Simulation summary

monoclinic SnGe2SiS8 (space group P2) / HSE / VRH shear modulus G: 14.49 GPa / Hill Young's modulus EH: 35.34 GPa / Poisson's ratio νH in the Hill approximation: 0.220 / polycrystalline P-wave velocity: 3.667 km s⁻¹ / transverse wave speed cT in a polycrystalline solid: 2.198 km s⁻¹ / θD from elastic constants: 246.6 K
LiCaMgSiN3 (space group C2/m) / PET-MAD-S 1.6 (machine-learned potential) / VRH shear modulus G: 74.66 GPa / Hill Young's modulus EH: 181.5 GPa / Poisson's ratio νH in the Hill approximation: 0.215 / polycrystalline P-wave velocity: 8.428 km s⁻¹ / transverse wave speed cT in a polycrystalline solid: 5.076 km s⁻¹ / θD from elastic constants: 738.7 K
monoclinic ZnCoTe2O6 (space group P21/c) / PBE0 / VRH shear modulus G: 49.35 GPa / Hill Young's modulus EH: 124.5 GPa / maximum zone-centre vibrational frequency of the computational cell: 733.7 1/cm / highest spin moment of any atom: 2.701 Bohr magnetons / mixing enthalpy with respect to Pnma CoTeO3 and Pnma ZnTeO3: 0.012 meV/atom / Poisson's ratio νH in the Hill approximation: 0.261
rhombohedral ZrTi2VN4 (space group R-3m) / MACE-MPA-0 (machine-learned potential) / VRH shear modulus G: 126.0 GPa / Hill Young's modulus EH: 324.9 GPa / C11: 413.5 GPa / C12: 157.3 GPa / C13: 191.8 GPa / C33: 406.8 GPa
tetragonal MgTaRh2 (space group I4/mmm) / PET-OMAD-S (machine-learned potential) / VRH shear modulus G: 77.61 GPa / Hill Young's modulus EH: 205.7 GPa / C11: 281.2 GPa / C12: 128.5 GPa / C13: 171.5 GPa / C33: 261.2 GPa
monoclinic Li5CuO4 (space group C2/m) / SevenNet-0 (machine-learned potential) / VRH shear modulus G: 34.74 GPa / Hill Young's modulus EH: 88.37 GPa / Poisson's ratio νH in the Hill approximation: 0.272 / polycrystalline P-wave velocity: 6.351 km s⁻¹ / transverse wave speed cT in a polycrystalline solid: 3.554 km s⁻¹ / θD from elastic constants: 550.4 K
cubic LaYAgAl (space group F-43m) / PET-OMAD-S (machine-learned potential) / VRH shear modulus G: 17.60 GPa / Hill Young's modulus EH: 47.94 GPa / C11: 67.61 GPa / C12: 53.10 GPa / C44: 31.37 GPa / Poisson's ratio νH in the Hill approximation: 0.362
orthorhombic Fe3Pt4Ni4 (space group Immm) / SevenNet-0 (machine-learned potential) (remark: doubtful: it relaxed to a cell whose proportions differ from the given one's by over 8%) / VRH shear modulus G: 38.10 GPa / Hill Young's modulus EH: 105.8 GPa / Poisson's ratio νH in the Hill approximation: 0.389 / polycrystalline P-wave velocity: 3.920 km s⁻¹ / transverse wave speed cT in a polycrystalline solid: 1.671 km s⁻¹ / θD from elastic constants: 238.6 K
monoclinic Hf3TiS4Se4 (space group Pm) / SevenNet-0+D3(BJ) (machine-learned potential) / VRH shear modulus G: 22.79 GPa / Hill Young's modulus EH: 57.10 GPa / Poisson's ratio νH in the Hill approximation: 0.253
trigonal BaYZn2Ge2 (space group P-3m1) / PET-OMat-S (machine-learned potential) / VRH shear modulus G: 37.58 GPa / Hill Young's modulus EH: 91.26 GPa / C11: 119.3 GPa / C12: 17.22 GPa / C13: 34.68 GPa / C33: 73.09 GPa
monoclinic Sr4Ca2SnGeTe8 (space group C2/m) / PET-OMat-S (machine-learned potential) / VRH shear modulus G: 21.91 GPa / Hill Young's modulus EH: 54.48 GPa / maximum zone-centre vibrational frequency of the computational cell: 175.6 1/cm / mixing enthalpy with respect to P2/m Sr2CaSnTe4 and P2/m Sr2CaGeTe4: 1.496 meV/atom / Poisson's ratio νH in the Hill approximation: 0.243 / polycrystalline P-wave velocity: 3.634 km s⁻¹
FeCoNi (space group Pnma) / MEAM (force field) / VRH shear modulus G: 74.66 GPa / Hill Young's modulus EH: 198.7 GPa / Poisson's ratio νH in the Hill approximation: 0.331 / polycrystalline P-wave velocity: 5.914 km s⁻¹ / transverse wave speed cT in a polycrystalline solid: 2.974 km s⁻¹ / θD from elastic constants: 441.5 K [measured: FeCoNi (alloy, Fm-3m): Poisson's ratio = 0.34 (isotropic average from single-crystal sound velocities); FeCoNi (Fm-3m): shear modulus = 60 GPa (polycrystal); FeCoNi (fcc, Fm-3m): Young's modulus = 162.3 GPa (tensile test)]
trigonal CsRbMgFeH6 (space group P3m1) / GGA-PBEsol / VRH shear modulus G: 12.96 GPa / Hill Young's modulus EH: 32.44 GPa / maximum zone-centre vibrational frequency of the computational cell: 1629 1/cm / mixing enthalpy with respect to P-3m1 Rb2MgFeH6 and P-3m1 Cs2MgFeH6: 1.748 meV/atom / Poisson's ratio νH in the Hill approximation: 0.251 / polycrystalline P-wave velocity: 3.442 km s⁻¹
Sr4Ca4SiGe3 (space group I4mm) / SevenNet-l3i5 (machine-learned potential) / VRH shear modulus G: 13.23 GPa / Hill Young's modulus EH: 34.84 GPa / maximum zone-centre vibrational frequency of the computational cell: 227.3 1/cm / mixing enthalpy with respect to P4/nmm SrCaGe and P4/nmm SrCaSi: 0.091 meV/atom / Poisson's ratio νH in the Hill approximation: 0.317 / polycrystalline P-wave velocity: 3.886 km s⁻¹
rhombohedral Pu2ZnPd3 (space group R-3m) / SevenNet-0 (machine-learned potential) (remark: doubtful: it relaxed to a cell whose proportions differ from the given one's by over 8%) / VRH shear modulus G: 12.61 GPa / Hill Young's modulus EH: 36.28 GPa / maximum zone-centre vibrational frequency of the computational cell: 192.4 1/cm / mixing enthalpy with respect to Fd-3m PuZn2 and Fd-3m PuPd2: -85.47 meV/atom / Poisson's ratio νH in the Hill approximation: 0.438
rhombohedral Cs2K2ZnBiSb (space group R3m) / r²SCAN / VRH shear modulus G: 5.95 GPa / Hill Young's modulus EH: 15.17 GPa / Poisson's ratio νH in the Hill approximation: 0.275 / polycrystalline P-wave velocity: 2.299 km s⁻¹ / transverse wave speed cT in a polycrystalline solid: 1.281 km s⁻¹ / θD from elastic constants: 116.5 K
tetragonal La4YGa5 (space group P4/mmm) / PET-MAD-S 1.6 (machine-learned potential) (remark: doubtful: it relaxed to a cell whose proportions differ from the given one's by over 8%) / VRH shear modulus G: 16.15 GPa / Hill Young's modulus EH: 43.18 GPa / C11: 59.50 GPa / C12: 29.20 GPa / C13: 55.54 GPa / C33: 79.99 GPa
MnBiS2 (space group C2/m) / r²SCAN (remark: doubtful) / VRH shear modulus G: 16.81 GPa / Hill Young's modulus EH: 46.62 GPa / Poisson's ratio νH in the Hill approximation: 0.387 / polycrystalline P-wave velocity: 3.864 km s⁻¹ / transverse wave speed cT in a polycrystalline solid: 1.662 km s⁻¹ / θD from elastic constants: 198.4 K
NiCu2Al (space group R3m) / PET-OMat-S (machine-learned potential) / VRH shear modulus G: 48.71 GPa / Hill Young's modulus EH: 130.5 GPa / C11: 202.8 GPa / C12: 96.59 GPa / C13: 92.34 GPa / C33: 257.4 GPa
KHBr2 (space group I4/mcm) / PET-MAD-S 1.6 (machine-learned potential) / VRH shear modulus G: 7.95 GPa / Hill Young's modulus EH: 19.99 GPa / C11: 28.87 GPa / C12: 13.07 GPa / C13: 7.20 GPa / C33: 17.03 GPa
monoclinic Au5Ga2SnPb (space group Cm) / PET-MAD-S 1.6 (machine-learned potential) / VRH shear modulus G: 16.28 GPa / Hill Young's modulus EH: 45.73 GPa / maximum zone-centre vibrational frequency of the computational cell: 185.5 1/cm / mixing enthalpy with respect to P-1 Au5Ga2Sn2 and P-1 Au5Ga2Pb2: 1.063 meV/atom / Poisson's ratio νH in the Hill approximation: 0.404 / polycrystalline P-wave velocity: 2.813 km s⁻¹
tetragonal MgCdSc3Ag (space group I4/mmm) / MACE-MPA-0 (machine-learned potential) / VRH shear modulus G: 30.60 GPa / Hill Young's modulus EH: 78.33 GPa / maximum zone-centre vibrational frequency of the computational cell: 229.3 1/cm / mixing enthalpy with respect to P4/mmm Mg2Sc3Ag and P4/mmm Cd2Sc3Ag: -4.496 meV/atom / Poisson's ratio νH in the Hill approximation: 0.280 / polycrystalline P-wave velocity: 4.557 km s⁻¹
Pt5Pd3 (space group P4/mmm) / MACE-MPA-0 (machine-learned potential) / VRH shear modulus G: 58.10 GPa / Hill Young's modulus EH: 159.8 GPa / C11: 325.7 GPa / C12: 135.4 GPa / C13: 187.8 GPa / C33: 256.6 GPa
trigonal HfTi2SiC4 (space group P3m1) / PET-MAD-S 1.6 (machine-learned potential) / VRH shear modulus G: 58.03 GPa / Hill Young's modulus EH: 155.7 GPa / C11: 255.4 GPa / C12: 115.2 GPa / C13: 133.9 GPa / C33: 204.2 GPa